Calculated properties

Task: estimate the r2SCAN+rVV10 result for AlSiTe3 [P-31m].
Answer: E_f -0.33 eV per atom

Task: estimate the PBEsol result for Hf3Sc3Hg2PbN5 [R3m].
Answer: mass per unit volume 10.78 g/cm³, energy relative to competing phases 100 meV atom⁻¹ and electronic density of states at the Fermi level N(E_F) 0.35 per eV per atom

Task: estimate the HSE06 result for TiOI2 [Cmc21].
Answer: calculated minimum direct band gap 2.90 eV and calculated band gap with SOC 2.73 eV

Q: What does r2SCAN+rVV10 give for Y4As2Te3 [P-3m1]?
A: The mass per unit volume is 5.51 g/cm³, the energy relative to competing phases is 103 meV atom⁻¹ and the cohesive energy per atom is 5.09 eV per atom.

Q: What does r2SCAN+D4 give for Ta4VO25As5 [P4/n]?
A: The net spin moment is 0.00 μB/atom.

Task: estimate the r2SCAN result for TaMoGaB3 [Cmcm].
Answer: calculated electronic band gap 0.00 eV

Q: What does r2SCANh give for BaCa7W8O32 [P-4]?
A: The calculated electronic band gap is 5.58 eV.

Q: What does r2SCAN give for the (01-12) Fe6WTa6 surface [R-3m]?
A: The work function φ is 4.24 eV.

Task: estimate the revTPSS result for Ta3BC2 [Cmcm].
Answer: volume 11.1 Å³ per atom

Task: estimate the BEEF-vdW result for Be15Pd2Nb2 [R-3m] (compare: mixture).
Answer: energy of formation ΔE_f at the BEEF-vdW level -0.202 eV per atom, Bayesian error estimate for the energy of formation (BEEF-vdW) 0.037 eV per atom, ensemble error estimate for the energy with respect to the mixture of competing phases 10 meV atom⁻¹ and ensemble probability of stability against decomposition into its competing phases 0.00 %

Task: estimate the r2SCAN result for Nb2O5 [Pnma].
Answer: shear modulus 44 GPa and Young's modulus 110 GPa
In the lab, Nb2O5 (P2/m) shows a shear modulus of 58.5 GPa (polycrystal, 295 K, sonic resonance). In the lab, Nb2O5 (phase not stated) shows a Young's modulus of 180 GPa (298 K).

Task: estimate the r2SCAN result for Al4CuRaSi2 [R-3m].
Answer: mass per unit volume 4.40 g/cm³, cohesive energy per atom 3.86 eV per atom and electronic density of states at the Fermi level N(E_F) 0.221 per eV per atom

Task: estimate the HSE06+D3 result for P2O3 [P-1].
Answer: E_f -1.69 eV per atom
Experimentally, P4O6 (P21/m) has a formation enthalpy of -1640.1 kJ/mol, or -1.6998 eV/atom (298 K).

Q: What does r2SCAN give for the (10-14) Nb2Sr7O12 surface [R-3] (remark: on (10−14), nearest to O and Sr)?
A: The dissociation barrier of adsorbed H2 (r2SCAN) is 0.03 eV and the transition-state energy E_TS for dissociative adsorption of H2 (r²SCAN) is -0.16 eV.

Q: What does r2SCAN give for AuRh5Mg6 [Cmmm]?
A: The net spin moment is 0.00 μB/atom.

Task: estimate the r2SCAN result for AuSbTeO6 [C2].
Answer: shear modulus 25 GPa and Young's modulus 65 GPa

Q: What does r2SCAN give for Ni4Si [I4/m]?
A: The shear modulus is 70 GPa and the Young's modulus is 191 GPa.

Q: What does r2SCAN+rVV10 give for the (111) Nb6I13F surface [Cc] (remark: may be polar)?
A: The E_surf is 0.20 J/m².

Q: What does r2SCAN give for Ti4Ge2N3 [P-3m1]?
A: The volume is 11.8 Å³ per atom.

Task: estimate the r2SCAN result for SmTaON2 [Pmn21] (remark: 4f levels left out).
Answer: calculated electronic band gap 1.73 eV

Q: What does r2SCAN+U give for the (010) V3GaFe2O12 surface [Cmcm]?
A: The E_surf is 0.62 J/m².

Task: estimate the LDA result for PdNb [Pnma].
Answer: net spin moment 0.00 μB/atom

Q: What does r2SCAN+U give for interstitial O in CaCo3As8O16 [P-4n2]?
A: The E_b of one added O atom is 1.14 eV, the V(host + one O atom) − V(host) is 2.9 Å^3, the O-induced change in net cell magnetic moment (one atom added) is 0.00 Bohr magnetons and the magnitude of the volume change on inserting one O atom is 2.9 Å^3.

Q: What does r2SCAN+rVV10 give for Sr3PbTeSe3 [Pm-3m]?
A: The volume is 31.8 Å³ per atom.